Simulation summary

Crystal, Space group, Method, Result, experiment
KIn2TaCl8, P-1, r2SCAN+rVV10 shifted to the HSE06 gap, refractive index at 589 nm in a direction 55° from the a axis 1.45; index of refraction at 589 nm along a principal axis tilted 35° from b 2.09; refractive index at 589 nm in a direction 43° from the a axis 2.10, -
bayerite (Al(OH)3), -, r2SCAN+rVV10 shifted to the HSE06 gap, refractive index n along [010] at λ = 589 nm 1.58; RI at 589 nm (36° from the c axis) 1.59; refractive index at 589 nm in a direction 19° from the a axis 1.60, "Al(OH)3 (gibbsite, P21/c): refractive index = 1.566 (at 589 nm)"
CuTa2O6, "C2/m, No. 12", r2SCAN shifted to the HSE06 gap, refractive index n along [010] at λ = 589 nm 1.99; RI at 589 nm (11° from the c axis) 2.05; refractive index at 589 nm in a direction 35° from the a axis 2.15, -
Ca2AcPaSb4, "P2/m, No. 10", r2SCAN shifted to the HSE06 gap + SOC, RI at 589 nm (40° from the c axis) 2.95; refractive index n along [010] at λ = 589 nm 3.30; refractive index at 589 nm in a direction 20° from the a axis 3.31, -
NdYCrN4, "P2_1/m, No. 11", r2SCAN shifted to the HSE06 gap, refractive index n along [010] at λ = 589 nm 2.85; refractive index at 589 nm in a direction 30° from the a axis 2.96; RI at 589 nm (12° from the c axis) 3.04, -
NaBO2, "R-3c, No. 167", r2SCAN shifted to the HSE06 gap, ordinary-ray index of refraction at a wavelength of 589 nm 1.58; RI at 589 nm (along c) 1.48, "refractive index = 1.461 (at 589 nm, least principal value), refractive index = 1.57 (at 589 nm, middle principal value)"
MoTe2, "Cmce, No. 64", r2SCAN+rVV10 shifted to the HSE06 gap, n_a(589 nm) 5.13; refractive index n along [010] at λ = 589 nm 5.01; RI at 589 nm (along c) 4.00, "MoTe2 (2H, P63/mmc): refractive index = 4.84 (at 1550 nm, in the basal plane, spectroscopic ellipsometry), refractive index = 3.3 (at 1550 nm, along c, spectroscopic ellipsometry)"
K3AgF7, Cm, r2SCAN shifted to the HSE06 gap, refractive index at 589 nm in a direction 50° from the a axis 1.84; refractive index n along [010] at λ = 589 nm 1.86; RI at 589 nm (31° from the c axis) 2.49, -
MoP2O7, "C2, No. 5", r2SCAN+U shifted to the HSE06 gap, RI at 589 nm (39° from the c axis) 1.94; refractive index n along [010] at λ = 589 nm 2.07; refractive index at 589 nm in a direction 27° from the a axis 2.11, -
NaCoSeS, R3m, r2SCAN shifted to the HSE06 gap, ordinary-ray index of refraction at a wavelength of 589 nm 4.06; RI at 589 nm (along c) 3.17, -
PdSiF6, "R-3, No. 148", r2SCAN shifted to the HSE06 gap, ordinary-ray index of refraction at a wavelength of 589 nm 1.53; RI at 589 nm (along c) 1.54, -
Gd2SeCl4, "C2/c, No. 15", r2SCAN shifted to the HSE06 gap, refractive index n along [010] at λ = 589 nm 2.05; refractive index at 589 nm in a direction 6° from the a axis 2.07; refractive index at 589 nm for light polarized nearly perpendicular to the ab plane 2.13, -